NbSSe (P-6m2) (P-6m2 order with 5% unlike pairs) was studied in DFT (PBE) (remark: doubtful), where its DOS within ~0.4 eV of E_F equals 0.688 states/eV per atom.

Within DFT (PBE), Mn4Te3Se (R-3m) is found to have a computed band gap of 0.30 eV.

When BeF2 (amorphous) is measured, the refractive index is 1.275 (visible light, printed wavelength doubtful). Within DFT (PBEsol), BeF2 (#180) is found to have an average high-frequency dielectric constant of 1.752, a n_∞ (orientational average) of 1.323 and an extraordinary minus ordinary refractive index of 0.003.

Sn3TiS8 (#166) was studied in DFT (r2SCAN), where its E_f equals -0.70 eV per atom.

Within DFT (PBEsol), double perovskite Ba2ScNbO6 (Fm-3m) (remark: without LO-TO splitting) is found to have a highest optical phonon frequency at Γ of 793 cm-1.

Within DFT (LDA), WAl (Cmme) is found to have a ρ of 11.50 g/cm3, a mean nearest-neighbour (NN) spacing of 2.651 Å, a lattice parameter along the a axis of 3.169 Å, a b of 4.386 Å, a c lattice constant of 8.761 Å and a ⟨d⟩ from the Al site to its 14 NNs of 2.898 Å.

In the lab, Mg0.25Zn0.75O (alloy, P63mc) shows a band gap of 3.83 eV (film, optical absorption). ordered Mg0.25Zn0.75O (#156) (at p = 12 GPa) was studied in DFT (PBEsol), where its computed band gap equals 1.07 eV.

ordered PbZr0.5Ti0.5O3 (#123) was studied in revPBE, where its E_f equals -2.36 eV per atom.

Within DFT (PBE), Zr8CN7 (#12) (uniaxial strain ∥ [100]: +1.2%) is found to have a d_max from Zr to its first coordination shell of 2.343 Å and an average lateral strain of -0.315 %.

ordered W0.375Mo0.625N (#156) (uniaxial strain ∥ [0001]: +0.8%) was studied in DFT (r2SCAN), where its cell volume per atom equals 10.1 Å^3/atom.

RhCo (P-6m2) was studied in DFT (PBE) (remark: without LO-TO splitting), where its highest optical phonon frequency at Γ equals 260 cm-1.

Within HSE06@PBE, ordered InSe0.75S0.25 (#156) is found to have a computed band gap of 1.08 eV.